First-principles data

According to MACE-MPA-0 (machine-learned potential), In4Bi3Sb (P-43m) has a volume of 38.4 Å³/atom.
At the PET-OMat-S (machine-learned potential) level, ordered Al0.75Ga0.25P0.25As0.5Sb0.25 (P1) shows a volume of 24.4 Å³/atom.
According to DFT (PBEsol), K2SrCd2O4 (C2/m) has a volume of 18.4 Å³/atom.
According to DFT (PBEsol), CuAg3Si2Se6 (P1) has a volume of 23.1 Å³/atom.
According to r2SCAN meta-GGA, ordered KIn0.75Ga0.25S2 (P1) has a volume of 27.9 Å³/atom.
According to r2SCAN meta-GGA, La3ZnCd2Ga9 (F222) has a volume of 20.9 Å³/atom.
According to DFT (PBEsol), KAgReCl6 (P312) has a volume of 27.9 Å³/atom.
At the DFT (PBEsol) level, KRb2Tl3I6 (C2/m) (remark: doubtful: it relaxed to a cell whose proportions differ from the given one's by over 8%) shows a volume of 43.9 Å³/atom.
At the HSE06 hybrid DFT level, Ru4Bi7Pb (Cm) shows a volume of 23.6 Å³/atom.
At the r2SCAN meta-GGA level, SrAcO2I (I4mm) shows a volume of 25.8 Å³/atom.
Experimentally, GaSe (P63/mmc) has a volume of 24.13 Å³/atom (diffraction). According to PET-OMAD-S+D3(BJ) (machine-learned potential), gamma′-GaSe has a volume of 23.0 Å³/atom.
According to MACE-MPA-0 (machine-learned potential), MoIr2 (Pnma) has a volume of 14.8 Å³/atom.
Measurements on CoC4N2H8O4 (C2/m) find a volume of 8.70 Å³/atom (120 K, diffraction). At the r2SCAN+D3(BJ) level, CoC4N2H8O4 (C2/m) shows a volume of 8.5 Å³/atom.
At the PET-OMat-S (machine-learned potential) level, Mn2TiSe4 (Cm) shows a volume of 20.0 Å³/atom.
At the PET-OMat-S (machine-learned potential) level, Ta3NbC (C2/m) shows a volume of 15.8 Å³/atom.
According to PET-OMAD-S (machine-learned potential), BaIr2Sn2 (Fddd) has a volume of 24.4 Å³/atom.
At the DFT (PBEsol) level, Hf4CN (I41md) shows a volume of 15.5 Å³/atom.
In the lab, KGdS2 (R-3m) shows a volume of 26.29 Å³/atom (293 K, diffraction). According to SevenNet-0 (machine-learned potential), KGdS2 (R-3m) has a volume of 26.9 Å³/atom.
According to DFT (PBEsol), Ca3NiMnO6 (R-3c) (remark: not the ground state) has a volume of 11.2 Å³/atom.
At the r2SCAN meta-GGA level, Ba2Zn2O2SeTe (P3m1) shows a volume of 24.5 Å³/atom.
At the MACE-MPA-0 (machine-learned potential) level, W4Pt5Cu (P4/mmm) shows a volume of 15.3 Å³/atom.
At the r2SCAN meta-GGA level, Co2PtNi (I4/mmm) shows a volume of 12.0 Å³/atom.
According to DFT (PBEsol), VGa2Al8 (P-1) has a volume of 15.7 Å³/atom.
According to MACE-MPA-0 (machine-learned potential), ordered Sr2Zn0.5Cd0.5O3 (C2/m) has a volume of 16.1 Å³/atom.